We ran PBEsol on ordered Mg0.5Zn0.5Se [P3m1] (uniaxially strained by +3% along [0001]) and found that its hole mass (harmonic mean over directions) is 0.356 m_e, its energy relative to the unstrained cell is 5.172 meV/atom and its uniaxial stress, positive in tension is 2.375 GPa.
We ran PBEsol+DMFT on infinite-layer CuCaO2 and found that its largest lasting moment of a d shell in the paramagnet is 0.233 μB, its largest instantaneous moment of a d shell is 0.792 μB and its mass enhancement of the quasiparticles is 2.057.
When Hg4Na2KCsP4 [I4mm] is calculated with r2SCAN, the volume is 27 Å³/atom.
When Al2Cu2AgNi3 [Pmmm] (at the lattice parameters of Pt3AgCu2Al2) is calculated with HSE06, the density of states within about 0.2 eV of the Fermi level is 0.264 states/eV per atom, the shear modulus (Hill average) is 40.41 GPa, the Young's modulus (Hill average) is 101.8 GPa, the Poisson's ratio (Hill average) is 0.260, the longitudinal speed of sound in a polycrystal is 4.270 km/s and the transverse speed of sound in a polycrystal is 2.432 km/s.
We ran PET-OMAD-S (machine-learned potential) on Rh2CoTe2Se2 [Imma] and found that its volume is 20 Å³/atom.
We ran HSE06 on HfInNaF6 [P312] ((10-10)-plane biaxial strain: +2%) (remark: doubtful) and found that its mean electron mass is 0.98 m_e.
We ran PBEsol on tetragonal Mo2B [I4/mcm] and found that its density of states within about 0.2 eV of the Fermi level is 0.700 states/eV per atom.
We ran LDA on SnNi3 [Fm-3m] and found that its volume is 12 Å³/atom. When SnNi3 (Fm-3m) is measured, the volume is 13.37 Å³/atom (diffraction).
We ran MACE-MPA-0 (machine-learned potential) on Al2GaIn5N2P6 [Cm] (uniaxially strained by +1% along [001]) and found that its energy relative to the unstrained cell is 0.663 meV/atom and its uniaxial stress, positive in tension is 0.990 GPa.
We ran r2SCAN on IrCo3Cu4Te8 [R-3m] and found that its energy of formation is 0.0 eV/atom.
We ran HSE06+D3(BJ) on InSb3S2Se2Te2 [Cm] and found that its calculated smallest direct gap is 0.580 eV.
When Ag3Pd5 [C2/m] (C2/m order with 46% unlike pairs) is calculated with MACE-MPA-0 (machine-learned potential), the volume is 16 Å³/atom.
When TiCoCuNi [F-43m] is calculated with PBEsol+DMFT, the largest lasting moment of a d shell in the paramagnet is 0.465 μB, the largest instantaneous moment of a d shell is 1.629 μB and the mass enhancement of the quasiparticles is 1.592.
We ran r2SCAN+rVV10 on CuSnBi [I4mm] and found that its volume is 23 Å³/atom.
We ran MS1 on Sn4Pd [Ccce] (uniaxially strained by +1% along [100]) (remark: doubtful) and found that its density of states within about 0.2 eV of the Fermi level is 0.394 states/eV per atom.
When Pd5Ti2Zr [P4/mmm] is calculated with PET-OMAD-S (machine-learned potential), the energy relative to the Imm2 order is -8.864 meV/atom.